At the PET-MAD-S 1.6 (machine-learned potential) level, Cd2 Mg1 S1 Se2 (No. 71) shows an E_f of -1.0 eV/atom. At the SCAN level, Cs1 Li1 S1 (No. 166) shows a theoretical VBM–CBM gap of 1.7 eV. At the HSEsol level, ordered Sc₂Si₀.₅Ge₀.₅S (No. 119) shows an electronic DOS in a window of about ±0.2 eV centered on the Fermi energy of 0.133 states/eV per atom. According to PET-OMat-S (machine-learned potential), ordered Cd₀.₈Zn₀.₂Se₀.₄Te₀.₆ (No. 160) has a volume of 32 Å³ per atom. At the DFT-r2SCAN level, C5 Si3 Ta2 (No. 156) shows an E_f of -0.1 eV/atom. At the DFT-r2SCAN level, C3 Mo1 Si1 Ti1 (No. 156) shows a lattice constant a of 3.278 Å, a cell length c of 15.60 Å, a ρ of 4.758 g/cm³ and a mean nearest-neighbour distance of 1.953 Å. According to r2SCAN+SOC, FrLi3S2 (P-3m1) has an orientationally averaged effective hole mass (harmonic average) of 2.914 m_0. At the DFT-PBEsol level, La2AlTe (Cmcm) shows an electronic DOS in a window of about ±0.2 eV centered on the Fermi energy of 0.862 states/eV per atom, a G_Hill of 26.56 GPa, a Young's modulus E in the Hill approximation of 68.45 GPa, a νH of 0.289, a polycrystalline longitudinal sound velocity of 3.929 km/s and an aggregate shear-wave velocity VS of 2.142 km/s. Experimentally, VPt3 (I4/mmm) has a formation enthalpy of -110 kJ/mol (direct synthesis calorimetry at 1473 K). At the DFT-r2SCAN level, TiAl3-type VPt₃ shows an E_f of -0.5 eV/atom. According to DFT-PBEsol, TaNi2Al (Fm-3m) (+1% biaxial strain in the (001) plane, other dimensions held) has a lowest zone-center optical phonon frequency (negative if imaginary) of 117.0 cm-1. According to PET-OMat-S (machine-learned potential), Ag1 Cu1 Mn1 Si1 Te4 (No. 82) has a G_Hill of 16.73 GPa, a Young's modulus E in the Hill approximation of 44.71 GPa, an elastic stiffness constant C11 of 59.83 GPa, an elastic stiffness constant C12 of 40.14 GPa, an elastic stiffness constant C13 of 37.61 GPa and an elastic stiffness constant C33 of 59.04 GPa. According to SevenNet-l3i5 (machine-learned potential), AgAl5 (P-1) has a lowest zone-center optical phonon frequency (negative if imaginary) of 42.15 cm-1. At the PET-OMat-S (machine-learned potential) level, Ca10CuAg (I4/mmm) (remark: without LO-TO splitting) shows a highest-frequency Γ mode without LO–TO splitting of 174 cm-1. According to HSE06+D3(BJ), GeTe₂ (germanium ditelluride) (No. 14) (pressure: 3 GPa) has a volume of 27 Å³ per atom. According to TM, Cu3 V1 (No. 221) has an E_f of 0.2 eV/atom. According to DFT-HSE06, Y2C electride (R-3m) (+4.5% shear strain between [11-20] and [1-100]) has a lowest zone-center optical phonon frequency (negative if imaginary) of 126.5 cm-1. According to DFT-r2SCAN, Al1 As1 Ga2 Sb2 (No. 156) (under uniaxial strain of +2.25% in the [0001] direction) has an electronic DOS in a window of about ±0.2 eV centered on the Fermi energy of 0.019 states/eV per atom, a strain energy per atom of 4.650 meV per atom and a σ (uniaxial, tension positive) of 2.442 GPa. At the PET-OMat-S (machine-learned potential) level, half-Heusler VRuSb shows a K0 of 156 GPa. At the DFT-PBEsol level, Ag1 Rh3 (No. 65) shows an EPC constant λ of 0.488 and an electron mean free path at 300 K of 3.538 nm. According to G0W0+BSE, pyrite-type zinc peroxide ((110) biaxial strain, ε∥ = +1%, ε⊥ = 0) has an exciton binding energy (lowest direct state) of 1.211 eV and a refractive index at λ = 589 nm from the Bethe–Salpeter equation of 1.834. At the DFT-r2SCAN level, Ag1 Al1 Hg2 S4 (No. 121) shows a K0 of 64 GPa. At the DD-r2SCANH level, HfS2 (R-3m) (at 1 GPa) shows a theoretical smallest direct gap of 3.031 eV. According to DFT-PBEsol, ordered In₀.₄Al₀.₆P (No. 160) has a lowest zone-center optical phonon frequency (negative if imaginary) of 42.89 cm-1, a mean clamped-ion dielectric constant of 9.222, a lattice thermal conductivity κ⊥ (normal to c) at 300 K of 34.89 W/m·K and a polarization-averaged long-wavelength refractive index of 3.037. According to DFT-PBEsol, RhCu (I41/amd) (remark: without LO-TO splitting) has a highest-frequency Γ mode without LO–TO splitting of 256 cm-1.